Simulation summary

Q: What does PET-MAD-S 1.6 (machine-learned potential) give for ordered GaP0.25Sb0.75 (P-43m, No. 215)?
A: The bulk modulus is 54 GPa.

Task: estimate the r²SCAN+rVV10 result for WN (P6_3mc, No. 186).
Answer: bulk modulus 333 GPa
Measurements on WN (P-6m2) find a bulk modulus of 383 GPa.

Q: What does PET-OMat-S (machine-learned potential) give for RbBiO3 (Pm-3m)?
A: The bulk modulus is 82 GPa.

Q: What does rVV10 give for TaMo3C4 (Pm-3m)?
A: The bulk modulus is 313 GPa.